Calculated properties

CdHgBe2S4 [P3m1], +1.5% uniaxial strain along [0001] / GGA-PBEsol (remark: doubtful) / average high-frequency dielectric constant 7.011
2H-PbI2, biaxially strained by -2.4% in the (0001) plane / PBE+D3(BJ) / V/N 40.8 A^3/atom; vs experiment: unstrained PbI2 (P-3m1): volume 41.79 Å³/atom (diffraction)